DFT results

| formula | symmetry | system | method | atomic volume [Å^3/atom] | observed |
|---|---|---|---|---|---|
| Pd<sub>2</sub>Ni<sub>4</sub>ZnCd<sub>5</sub> | I4/mmm, no. 139 | - | r²SCAN+rVV10 | 14.7 | - |
| Zr<sub>3</sub>PtSe<sub>8</sub> | P-3m1, no. 164 | at 3 gigapascals | rVV10 | 23.4 | - |
| YSc2 | R-3m | - | MACE-MPA-0 (machine-learned potential) | 27.2 | - |
| CsMg<sub>2</sub>Cl<sub>5</sub> | C2, no. 5 | - | HSE06 | 34.6 | - |
| Ga4Al2N3As3 | P-4m2 | - | PET-OMat-S (machine-learned potential) | 16.7 | - |
| Hf2S | P63/mmc | - | MACE-MPA-0 (machine-learned potential) | 19.6 | - |
| KGeP | P3m1, no. 156 | - | PET-OMat-S+D3(BJ) (machine-learned potential) | 24.8 | - |
| AuMg<sub>4</sub> | I4/mmm, no. 139 | - | r²SCAN+SOC | 20.4 | - |
| SrAuSn | P4/nmm, no. 129 | - | LDA | 26.6 | SrAuSn (Pnma): volume = 25.91 Å³/atom (diffraction) |
| Mg<sub>3</sub>ZnSi<sub>2</sub>O<sub>8</sub> | P-3m1, no. 164 | - | rev-vdW-DF2 | 10.6 | - |
| GaBP2 | R3m | +2% biaxial strain in the (0001) plane | LDA | 16.1 | - |
| VSnS<sub>3</sub>Se | Pm, no. 6 | - | rVV10 | 22.0 | - |
| PtRhCuAl<sub>3</sub> | I4/mmm, no. 139 | - | PBEsol | 13.5 | - |
| Hf<sub>2</sub>NbSe<sub>2</sub>Te<sub>4</sub> | P3m1, no. 156 | uniaxial [11-20] strain of +0.5% | r²SCAN+D3(BJ) | 27.6 | - |
| RhAsO<sub>4</sub> | Cmmm, no. 65 | - | PBEsol | 10.0 | - |
| Cs | R-3m, no. 166 | - | TM | 111.0 | Cs (Im-3m): volume = 111.66 Å³/atom (78 K, diffraction) |
| FeNiZn<sub>2</sub> | P4/mmm, no. 123 | - | HSE06 | 12.7 | - |
| Nb<sub>5</sub>Ag | Cmmm, no. 65 | uniaxial [100] strain of -3% | r2SCAN | 17.7 | - |
| Ta<sub>4</sub>Nb<sub>4</sub>MnFe | Cmmm, no. 65 | - | MACE-MPA-0 (machine-learned potential) | 16.8 | - |
| HgBe3S3Se | R3m | - | HSE06 | 17.5 | - |
| MgGa<sub>2</sub>SiN<sub>4</sub> | I-42m, no. 121 | at 9 gigapascals | r2SCAN | 10.5 | - |
| Ga4AlAsSb4 | R3m | - | PBEsol | 27.5 | - |
| TaIr<sub>2</sub>Ga | P4/mmm, no. 123 | - | BEEF-vdW | 15.2 | - |
| KAlS<sub>3</sub> | Cmc2<sub>1</sub>, no. 36 | - | BEEF-vdW | 26.8 | - |